Computed values

According to DFT (PBE), a 2D sheet of MoSSe has an E_vac − EF of 4.77 eV.

According to PET-OMat-S (machine-learned potential), ordered Cd0.5Hg0.5Se in P3m1 (+1.5% strain along [1-100], no Poisson relaxation) has an E_strain of 1.314 meV atom⁻¹ and a uniaxial tensile stress (negative in compression) of 0.916 GPa.

According to MACE-MPA-0 (machine-learned potential), InGa5N4As2 in Cm (+3% [010] uniaxial strain) has an E_strain of 3.788 meV atom⁻¹ and a uniaxial tensile stress (negative in compression) of 2.586 GPa.

According to hybrid DFT (HSE06), ScInAlN3 in I4mm has a theoretical energy band gap of 1.95 eV.

According to DFT (PBEsol), BHfN2Cl in I-4m2 has a C13 of 101.6 GPa, a C33 of 307.0 GPa, a C44 of 14.02 GPa, a ν_VRH of 0.403, a polycrystalline longitudinal elastic wave velocity vl of 5.529 km/s and a transverse elastic wave velocity in the polycrystal of 2.231 km/s.

According to SevenNet-0 (machine-learned potential), KRbAl2Ge2O8 in P3 (biaxial ε∥ = +3%, (0001) plane) has an average volume per atom of 17.2 A^3/atom.

At the revPBE level, Fe4Pt in I4/mmm shows a N(E) within ~0.2 eV of EF of 0.854 states/eV per atom, a near-EF spin polarization of -68.06 % and a maximum site-projected spin moment of 2.880 μ_B.

At the DFT (PBE) level, Ruddlesden-Popper Sr2TiO4 (pressurized to 15 GPa) (remark: without LO-TO splitting) shows a top zone-centre optical mode of 625 1/cm. Experiment gives Sr2TiO4 (I4/mmm) at ambient pressure a highest zone-centre phonon of 578 cm⁻¹ (powder, Raman).

According to DFT (LDA), Zr3Ta2Nb2N7 in R3m (in the unit cell of Ti3Ta2Nb2N7) has a N(E) within ~0.4 eV of EF of 0.345 states/eV per atom.

At the SevenNet-0 (machine-learned potential) level, Ga2PBr in P4/mmm shows a C11 of 61.89 GPa, a C12 of 65.44 GPa, a C13 of 51.38 GPa, a C33 of 78.04 GPa and a C44 of -8.35 GPa.

According to PET-OMAD-S (machine-learned potential), La3GeI5 in P-1 has a bulk modulus B0 of 14 GPa.

According to DFT (PBE), Ag3Cu2NiIn2 in Amm2 has an average volume per atom of 16.7 A^3/atom.

According to DFT (PBE), Ti2WNiSi4 in Pm (+2.4% biaxial strain in the (001) plane) has a N(E) within ~0.2 eV of EF of 0.534 states/eV per atom.

At the DFT (PBE) level, Cs2SnGeBr6 in P4/m shows a theoretical Eg (direct) of 0.292 eV. As measured, Cs2SnGeBr6 (alloy, Pm-3m) has a band gap of 1.9 eV (diffuse reflectance).

At the DFT (PBE) level, CaZnO2 in P-4m2 shows a me* of 0.33 m_e.

At the PW91 level, In3AlP2As2 in Cm (-1% biaxial strain in the (001) plane) shows a hole effective mass mh* harmonically averaged over directions of 0.121 m_e.

At the DFT (PBE) level, NbW2Si6 in Fmmm (-2% [001] uniaxial strain) shows a N(E) within ~0.2 eV of EF of 0.268 states/eV per atom.

According to PET-OMAD-S (machine-learned potential), ordered TiSi0.5Ge0.5 in C2/m has a GH of 37.49 GPa, a Hill Young's modulus EH of 102.4 GPa, a ν_VRH of 0.365, a polycrystalline longitudinal elastic wave velocity vl of 5.663 km/s, a transverse elastic wave velocity in the polycrystal of 2.610 km/s and a θD from elastic constants of 356.4 K.

According to MACE-MPA-0+D3(BJ) (machine-learned potential), Na3AsS4 in I-43m (on the lattice of Na3PS4) has a GH of 12.92 GPa, a Hill Young's modulus EH of 34.55 GPa, a C11 of 63.56 GPa, a C12 of 21.33 GPa, a C44 of 9.19 GPa and a ν_VRH of 0.337.

At the LAK level, wurtzite AlN in P63mc (at 10 GPa) shows an average volume per atom of 10.0 A^3/atom. In the lab, AlN (P63mc) at ambient pressure shows a volume of 10.43 Å³/atom (diffraction).

At the DFT (LDA) level, Sc2V2PtCu in P4/mmm shows a N(E) within ~0.2 eV of EF of 0.949 states/eV per atom.

At the PET-OMAD-S (machine-learned potential) level, R8 Si in R-3 (at 5 GPa) shows an average volume per atom of 16.7 A^3/atom. Measurements on Si (Fd-3m) at ambient pressure find a volume of 20.02 Å³/atom (298 K, diffraction).

According to DFT (PBE), W2TeO9 in Cmmm has a lattice parameter a of 7.433 Å, a unit-cell edge length b of 12.77 Å, a lattice parameter c of 3.825 Å, a density of 5.845 g/cc, an average distance from each atom to its closest neighbor of 1.913 Å and a shortest center-to-vertex distance in the Te coordination polyhedron of 1.913 Å.

According to DFT (PBEsol), Ga3V3N8 in P-6 (+3% uniaxial strain along [0001]) has an E_strain of 7.773 meV atom⁻¹ and a uniaxial tensile stress (negative in compression) of 6.599 GPa.

According to RPBE, ScAlB4 in Pmmm has a N(E) within ~0.2 eV of EF of 0.233 states/eV per atom.

At the DFT (r2SCAN) level, NbSSe in P-6m2 (P-6m2 configuration, 30% heteroatomic pairs) (remark: doubtful) shows a N(E) within ~0.4 eV of EF of 0.684 states/eV per atom.

At the DFT (PBE) level, AlInGa2Sb4 in P-4m2 (biaxial ε∥ = -0.5%, (100) plane) shows an E_strain of 0.409 meV atom⁻¹ and an average of the two in-plane principal stresses (tension taken as positive) of -0.414 GPa.

According to DFT (PBEsol), WTaGeSi3 in Cm has an average volume per atom of 14.3 A^3/atom.

At the r²SCAN+rVV10 level, Mg2ZrSiO6 in R3 (on the lattice of Mg2TiSiO6) (remark: doubtful) shows a me* of 2.24 m_e.

According to hybrid DFT (HSE06), InGa5Sc2N8 in P-42m (in the unit cell of InGa5Al2N8) has a theoretical Eg (direct) of 3.748 eV.

According to rev-vdW-DF2, VMoC in P3m1 (biaxial ε∥ = +0.5%, (11-20) plane) has an average volume per atom of 11.8 A^3/atom.

At the DFT (PBE) level, Ta2NbWO8 in C2/m (biaxial ε∥ = +2.4%, (001) plane) shows a maximum first-shell Nb–neighbour separation r_max of 2.117 Å and a strain along the (001) plane normal of -2.982 %.